DFT results

We ran HSE06 hybrid DFT on dipotassium molybdate (C2/m, no. 12) and found that its computed smallest direct band-gap energy Eg,dir is 6.18 eV, its bandgap calculated with spin–orbit coupling (SOC) is 6.02 eV, its density is 3.03 g/cm^3 and its decomposition energy ΔEd (compound minus competing phases) is -153 meV/atom. Experimentally, it has a density of 3.105 g/cm³ (monoclinic, X-ray powder diffraction).
We ran r2SCAN meta-GGA on Sc2ZnN (P63/mmc, no. 194) and found that its E_surf for the lowest-energy termination of the most easily formed face is 1.64 J/m².
When Mg4Hg (I4/m) is calculated with r2SCAN meta-GGA, the computed band-gap energy is 0.00 eV.
When rock-salt LaTe (Fm-3m) is calculated with r2SCAN+rVV10, the density is 6.56 g/cm^3, the decomposition energy ΔEd (compound minus competing phases) is -109 meV/atom, the atomization energy per atom is 5.21 eV atom⁻¹ and the density of states at the Fermi energy is 0.69 per eV per atom. Experiment gives it a density of 6.68 g/cm³ (cubic, theoretical density).
When YAgSnSb (P4/nmm, no. 129) is calculated with r2SCAN meta-GGA, the net magnetization is 0.00 μB per atom.
We ran RPBE on Sc2CoIn(1 1 0) surface (Fm-3m, no. 225) and found that its RPBE-calculated hydrogen adsorption energy ΔE_H* is -0.83 eV, its ΔE_ads(OH) at the RPBE level is -2.07 eV and its H adsorption energy minus OH adsorption energy (RPBE) is 1.24 eV.
When an interstitial nitrogen atom in MgHg2Se2S (Cmc21, no. 36) is calculated with r2SCAN+rVV10, the binding energy (BE) of one additional N atom is -2.64 eV, the volume occupied by a single inserted N atom is 9.3 Å^3 and the change in the cell's net magnetic moment due to a single nitrogen interstitial is 1 μB.
When delafossite CuScO2 (R-3m) is calculated with HSEsol, the E_f is -2.60 eV atom⁻¹.
We ran r2SCAN+rVV10, against HSE06's band edges on an interstitial hydrogen atom in MgIn2SnAs4 (I-42m, no. 121) and found that its defect formation energy of interstitial hydrogen in the +1 charge state for EF at the top of the valence band is 0.93 eV.
When CdSc2Te4 (Fd-3m, no. 227) is calculated with r2SCAN+rVV10, the net magnetization is 0.00 μB per atom.
When Sc4Ir7Ge6(1 0 0) surface (Im-3m, no. 229) is calculated with r2SCAN meta-GGA, the surface energy per unit area is 2.10 J/m².
We ran r2SCAN meta-GGA on Ti3Pd5 (P4/mmm, no. 123) and found that its net magnetization is 0.00 μB per atom.
We ran HSE06+D3 on LiZnI3 (Cmc21, no. 36) and found that its volume is 30.8 Å^3/atom.
We ran an optimally tuned hybrid (PBE-based, with a spin-orbit correction) on InGaTe3 (Cc, no. 9) and found that its computed direct–fundamental bandgap difference (optimally tuned hybrid functional) is 0.00 eV.
When Pt2HgPo3(0001) surface (P-3m1, no. 164) is calculated with r2SCAN meta-GGA, the surface energy per unit area is 0.19 J/m².
When BiCrSb14Te24 (Cm, no. 8) is calculated with r2SCAN+rVV10, the density is 6.40 g/cm^3, the decomposition energy ΔEd (compound minus competing phases) is 4 meV/atom and the atomization energy per atom is 2.79 eV atom⁻¹.
We ran r2SCAN+rVV10 on Cs2PbO2 (P-1, no. 2) and found that its net magnetization is 0.00 μB per atom.
When the (40-3) surface of Ge3SbTe6 (P21/m) is calculated with r2SCAN+rVV10, the surface energy per unit area is 0.30 J/m².
When BiInS2(1 1 -2) surface (P21/m, no. 11) is calculated with r2SCAN+rVV10, the surface energy per unit area is 0.45 J/m².
We ran r2SCAN+rVV10 on ordered CdTe0.875Se0.125 (F-43m, no. 216) and found that its computed band-gap energy is 0.98 eV.
We ran HSE06+D3 on rock-salt calcium telluride (Fm-3m, no. 225) and found that its computed smallest direct band-gap energy Eg,dir is 3.43 eV, its bandgap calculated with spin–orbit coupling (SOC) is 1.81 eV, its density is 4.58 g/cm^3 and its decomposition energy ΔEd (compound minus competing phases) is -968 meV/atom. As measured, it has an optical gap of 4.1 eV and a density of 4.33 g/cm³ (B1).
When 1T-hafnium ditelluride (P-3m1, no. 164) is calculated with rev-vdW-DF2, the net magnetization is 0.00 μB per atom.
When wurtsalt ZnZrN2 is calculated with r2SCAN meta-GGA, the density is 6.23 g/cm^3, the decomposition energy ΔEd (compound minus competing phases) is -57 meV/atom and the atomization energy per atom is 5.30 eV atom⁻¹.
We ran r2SCAN meta-GGA on ErZr2Sn (Cmcm, no. 63) and found that its E_f is -0.52 eV atom⁻¹.